PBE+D3 predicts that CdGeO2Br2 (Pmm2) (at 1.5 GPa) (remark: doubtful) has a near-Fermi-level density of states (DOS, window half-width ≈ 0.2 eV) of 0.026 states/eV per atom. DFT (LDA) gives AgGaSSe (Pm, No. 6) (-0.75% equibiaxial strain in (010)) (remark: doubtful) a near-Fermi-level density of states (DOS, window half-width ≈ 0.2 eV) of 0.355 states/eV per atom. DFT (r2SCAN) gives Ag5CuSn2 (Pmm2, No. 25) (uniaxial strain ε = +1.5% along [100]) a near-Fermi-level density of states (DOS, window half-width ≈ 0.2 eV) of 0.277 states/eV per atom, an elastic strain energy of 0.909 meV atom⁻¹ and a σ (uniaxial, tension positive) of 1.020 GPa. DFT (LDA) predicts that TaGe (P63/mmc) has a near-Fermi-level density of states (DOS, window half-width ≈ 0.2 eV) of 0.806 states/eV per atom and an average Fermi velocity of 4.262 10⁵ m/s. DFT (LDA) predicts that MgCdZn2O4 (P4mm, No. 99) (constrained to the MgCdSn2O4 lattice) has a near-Fermi-level density of states (DOS, window half-width ≈ 0.2 eV) of 0.097 states/eV per atom. PBE+D3(BJ) predicts that MoReS4 (P-6m2) (at 4 GPa) has a near-Fermi-level density of states (DOS, window half-width ≈ 0.2 eV) of 0.487 states/eV per atom. DFT (r2SCAN) predicts that CsCl-type TiCo has a near-Fermi-level density of states (DOS, window half-width ≈ 0.2 eV) of 0.603 states/eV per atom, an average Fermi velocity of 4.181 10⁵ m/s, a degree of spin polarisation around E_F of 64.85 %, a G_H of 87.54 GPa, a VRH-averaged elastic modulus E of 222.2 GPa and a C11 of 273.0 GPa. In the lab, it shows a shear modulus of 54 GPa, a Young's modulus of 143 GPa and a C11 of 203 GPa (rectangular parallelepiped resonance). DFT (r2SCAN) gives CrNbS4 (P-6m2) (at 2 GPa) (remark: doubtful) a near-Fermi-level density of states (DOS, window half-width ≈ 0.2 eV) of 0.455 states/eV per atom. DFT (LDA) gives MoSn2S6 (C2/m) (-3.6% biaxial strain in the (001) plane, other dimensions held) (remark: doubtful: the run may have ended in a false, metastable or unconverged electronic or spin state) a near-Fermi-level density of states (DOS, window half-width ≈ 0.2 eV) of 0.480 states/eV per atom, a degree of spin polarisation around E_F of 11.45 % and a largest on-site spin moment of 0.301 μB. WC predicts that cubic TaN (remark: doubtful) has a near-Fermi-level density of states (DOS, window half-width ≈ 0.2 eV) of 0.382 states/eV per atom. DFT (PBEsol) gives Co3Pd (Imm2, No. 44) (-2.4% equibiaxial strain in (010)) a near-Fermi-level density of states (DOS, window half-width ≈ 0.2 eV) of 0.892 states/eV per atom, an average Fermi velocity of 3.340 10⁵ m/s, a degree of spin polarisation around E_F of -69.56 %, a largest on-site spin moment of 1.718 μB, an elastic strain energy of 21.64 meV atom⁻¹ and a ⟨σ_∥⟩ (tension positive) of -13.04 GPa. revPBE gives Cu2TlTe2 (I4/mmm, No. 139) (constrained to the Cu2TlSe2 lattice) a near-Fermi-level density of states (DOS, window half-width ≈ 0.2 eV) of 0.407 states/eV per atom.